Calculated properties

Task: estimate the PBE result for cristobalite-type GeO2 in P41212.
Answer: volume per atom 15.8 Å³ per atom
Measurements on GeO2 (P42/mnm) find a volume of 9.22 Å³/atom (diffraction).

Q: What does PET-OMat-S (machine-learned potential) give for Pd2Au3CuSbSi3 in Pm?
A: The volume per atom is 17.4 Å³ per atom.

Task: estimate the PBEsol result for ordered CdSe0.5Te0.5 in P3m1.
Answer: volume per atom 31.2 Å³ per atom

Q: What does PBEsol give for ordered Ta0.5Nb0.5P in Imm2?
A: The volume per atom is 15.5 Å³ per atom.

Task: estimate the r2SCAN+D3(BJ) result for antifluorite Li2Se in Fm-3m.
Answer: volume per atom 17.3 Å³ per atom
In experiments on it, the volume is 18.05 Å³/atom (diffraction).

Task: estimate the MACE-MPA-0 (machine-learned potential) result for Cu3Ni in C2/m.
Answer: volume per atom 11.7 Å³ per atom

Task: estimate the SevenNet-0 (machine-learned potential) result for Mg2Sr3BaP3Cl3 in Cm.
Answer: volume per atom 30.4 Å³ per atom

Q: What does PBEsol+D3(BJ) give for RbCs3Br2I2 in R-3m?
A: The volume per atom is 46.2 Å³ per atom.

Task: estimate the PET-MAD-S 1.6 (machine-learned potential) result for cubic CdTe.
Answer: volume per atom 35.2 Å³ per atom
In experiments on it, the volume is 34.01 Å³/atom (diffraction).

Task: estimate the SevenNet-l3i5+D3(BJ) (machine-learned potential) result for rhombohedral Sb2Se3.
Answer: volume per atom 25.9 Å³ per atom
In experiments on Sb2Se3 (Pnma), the volume is 27.09 Å³/atom (diffraction).

Task: estimate the r2SCAN result for Li3NaH8O4Cl4 in C2/m.
Answer: volume per atom 11.8 Å³ per atom

Task: estimate the MACE-MPA-0 (machine-learned potential) result for ZrTiO4 in C2/m.
Answer: volume per atom 13.9 Å³ per atom

Task: estimate the PBE result for CuGdAs2 in P4/nmm.
Answer: volume per atom 19.3 Å³ per atom

Q: What does PBEsol give for NbTaHfC3 in Imm2?
A: The volume per atom is 11.3 Å³ per atom.

Task: estimate the SevenNet-0 (machine-learned potential) result for Zn6Zr3Nb2Hf in Cmm2.
Answer: volume per atom 18.1 Å³ per atom

Task: estimate the LDA result for diamond cubic Si in Fd-3m.
Answer: volume per atom 20.0 Å³ per atom
In the lab, Si (Fd-3m) shows a volume of 20.02 Å³/atom (298 K, diffraction).

Task: estimate the EAM (force field) result for Pd2Co5 in C2/m.
Answer: volume per atom 12.4 Å³ per atom

Task: estimate the PBE result for BiNaS2 in Fdd2.
Answer: volume per atom 24.5 Å³ per atom

Q: What does PBEsol give for Li2Sc2Te3Se in R3m?
A: The volume per atom is 30.2 Å³ per atom.

Task: estimate the LDA result for ZnCd3Te2Se2 in Cmm2.
Answer: volume per atom 28.6 Å³ per atom

Q: What does r2SCAN give for Nb2Ti3C2N3 in Imm2?
A: The volume per atom is 10.3 Å³ per atom.

Task: estimate the SevenNet-0 (machine-learned potential) result for InGaP2 in R-3m.
Answer: volume per atom 18.9 Å³ per atom

Q: What does PBEsol give for NbS2 in P42/mnm?
A: The volume per atom is 19.7 Å³ per atom.

Q: What does PBE give for Al3Ga2InP6 in Cm?
A: The volume per atom is 21.7 Å³ per atom.

Q: What does PBE give for Li3AsO4 in Pmn21?
A: The volume per atom is 10.8 Å³ per atom.

Task: estimate the MEAM (force field) result for Cu in Fm-3m.
Answer: volume per atom 11.8 Å³ per atom
Experimentally, it has a volume of 11.60 Å³/atom (diffraction).

Task: estimate the PET-OMat-S (machine-learned potential) result for Al12W in Im-3.
Answer: volume per atom 16.8 Å³ per atom

Q: What does PBEsol give for ordered Al0.25Ga0.75P in P-43m?
A: The volume per atom is 20.2 Å³ per atom.

Task: estimate the MACE-MPA-0+D3(BJ) (machine-learned potential) result for In3Sc2YN6 in C2/m.
Answer: volume per atom 12.5 Å³ per atom

Task: estimate the RPBE result for ordered AlAs0.5P0.5 in P-4m2.
Answer: volume per atom 22.6 Å³ per atom

Task: estimate the PET-OMAD-S+D3(BJ) (machine-learned potential) result for ordered In0.5Al0.5N in Pna21.
Answer: volume per atom 12.5 Å³ per atom

Q: What does revPBE give for antifluorite Na2Se?
A: The volume per atom is 27.9 Å³ per atom.
When it is measured, the volume is 26.31 Å³/atom (diffraction).